Calculated properties

Within rev-vdW-DF2, a freestanding sheet of YCl (R-3m) (2 layers) is found to have a work function of 4.97 eV.
The (11-20) surface of Cd3Se2Te (P3m1) (6.7 Å film) was studied in HSE06@PBE, where its electron affinity equals 3.93 eV.
The (001) surface of CrB-type SrSi (Cmcm) (10.1 Å film) was studied in PBEsol (remark: doubtful: it includes the strain energy of another functional's geometry), where its surface energy equals 0.81 J/m2.
Within LDA, the (001) surface of ScAg2 (I4/mmm) (4.5 Å film) is found to have a calculated band gap of 0.00 eV.
Within HSE06, SrZn2As2 (P-3m1) is found to have a calculated band gap of 1.09 eV.
Within LDA, a (010) thin film of TaTiSi2 (about 10 Å thick (on the ordered crystal's own axes)) is found to have a calculated band gap of 0.00 eV.
Within PBE0+D3(BJ), Ca-site Y in CsCaCl3 (Cmmm) (under -1.5% of biaxial strain in the (110) plane (on the ordered crystal's own axes), 25% Y) is found to have a calculated widest gap near the Fermi level of 5.769 eV, a calculated gap between filled and empty levels of 1.352 eV, a net spin moment of the cell of 1 μB and a largest spin moment on one atom of 0.422 μB.
Within r²SCAN, a neutral N interstitial in HfNbCN (P-6m2) (32-atom cell) is found to have a density of states within about 0.4 eV of the Fermi level of 0.189 states/eV per atom.
Within LDA (VWN), the (110) surface of Sn4Ge3 (C2/m) (8.0 Å film) (remark: doubtful: it includes the strain energy of another functional's geometry) is found to have a surface energy of 0.54 J/m2.
Within LDA, Cl-site S in CsHClF (Ima2) (1 in 8) (remark: doubtful: it includes the strain energy of another functional's geometry) is found to have a substitution energy of 3.30 eV.
LiC (Immm) was studied in PBE, where its bulk modulus equals 42 GPa. In experiments on LiC (Immm), the bulk modulus is 39 GPa (powder, synchrotron XRD in a diamond anvil cell).
Within r²SCAN, NaZnSb (P4/nmm) (remark: doubtful) is found to have a density of states within about 0.4 eV of the Fermi level of 0.074 states/eV per atom.
A sheet of PbSnO2 (P4/nmm) (2 layers) was studied in revPBE+D3(BJ), where its calculated band gap equals 1.62 eV.
Within SCAN, the (010) surface of InGaN2 (Cm) (5.0 Å film) is found to have an electron affinity of 4.71 eV.
Within PET-OMAD-S+D3(BJ) (machine-learned potential), PbHfS3 (Pnma) is found to have a volume of 21.4 Å³/atom. When PbHfS3 (Pnma) is measured, the volume is 23.40 Å³/atom (diffraction).
Within PET-OMat-S (machine-learned potential), Ag-site Cu in AgAl6 (C2/m) (1 in 4) is found to have a substitution energy of -0.15 eV.
a MgZn5O6(10-10) slab (P31m) (14.6 Å film) was studied in PBEsol+D3, where its electron affinity equals 4.49 eV.
CaSn3Se3S (Pm-3m) was studied in MACE-MPA-0+D3(BJ) (machine-learned potential), where its shear modulus (Hill average) equals 21.06 GPa, its Young's modulus (Hill average) equals 55.95 GPa, its elastic constant C11 equals 120.0 GPa, its elastic constant C12 equals 21.59 GPa, its elastic constant C44 equals 10.93 GPa and its highest zone-centre vibration of the computed cell equals 180.2 cm⁻¹.
Within SCAN, an ordered Ga0.5Al0.5P(100) slab (P-4m2) (17.5 Å film) (remark: doubtful: it includes the strain energy of another functional's geometry) is found to have a surface energy of 0.99 J/m2.
Within PBE+D3, a freestanding sheet of ordered Mg0.5Cd0.5Cl2 (C2/m) (1 layer) (remark: doubtful: it includes the strain energy of another functional's geometry) is found to have a formation energy of -1.51 eV/atom.
Within PBEsol, an IrO2(100) slab (P42/mnm) (13.5 Å film) is found to have a density of states within about 0.2 eV of the Fermi level of 0.709 states/eV per atom.
a rutile VO2(100) slab (P42/mnm) (4.5 Å film) was studied in PBEsol, where its work function equals 5.44 eV. As measured, VO2 (P21/c) has a work function of 4.81 eV.
a NaAlSi(100) slab (P4/nmm) (8.2 Å film) was studied in PBE+D3(BJ), where its electron affinity equals 3.39 eV.
Within r²SCAN, an ordered TiSi0.5Ge0.5(100) slab (C2/m) (4.4 Å film) is found to have a density of states within about 0.2 eV of the Fermi level of 0.393 states/eV per atom.